PET-OMat-S (machine-learned potential) predicts that Ba2 Ge1 Te4 (P2_1/m, monoclinic) has a mean atomic volume of 39.6 Å^3/atom.

DFT-PBEsol predicts that ordered Ta1.5Nb0.5O5 (Cm, monoclinic) has a mean atomic volume of 13.8 Å^3/atom.

HSE03 gives YPd5Al4 (P4/mmm) a mean atomic volume of 15.5 Å^3/atom.

rev-vdW-DF2 gives O4 Pt1 Sn1 (Cmmm, orthorhombic) a mean atomic volume of 11.8 Å^3/atom.

rev-vdW-DF2 gives ordered Cd0.5Mg0.5Se (Pmmn, orthorhombic) a mean atomic volume of 27.0 Å^3/atom.

DFT (LDA) gives Ag2Te3 (R-3m) a mean atomic volume of 24.7 Å^3/atom.

DFT-PBEsol predicts that Ni3 W1 (P6_3/mmc, hexagonal) (biaxially strained by +1.2% in the (11-20) plane) has a mean atomic volume of 11.7 Å^3/atom.

PET-MAD-S 1.6 (machine-learned potential) predicts that Ta5 Ti2 (R-3m, rhombohedral) (ε_[11-20] = +2%, uniaxial) has a mean atomic volume of 17.9 Å^3/atom.

rVV10 gives Pb1 Se8 Si5 (C2/m, monoclinic) a mean atomic volume of 22.5 Å^3/atom.

DFT-r2SCAN gives P2 Zn3 (R-3c, rhombohedral) a mean atomic volume of 17.2 Å^3/atom. When P2 Zn3 (P42/nmc) is measured, the volume is 18.59 Å³/atom (diffraction).

DFT-r2SCAN gives Mg4Hf4Cu3AgZn4 (P-43m) a mean atomic volume of 16.7 Å^3/atom.

MACE-MPA-0 (machine-learned potential) gives Ba4Cu4TeSSe4 (P-1) a mean atomic volume of 26.8 Å^3/atom.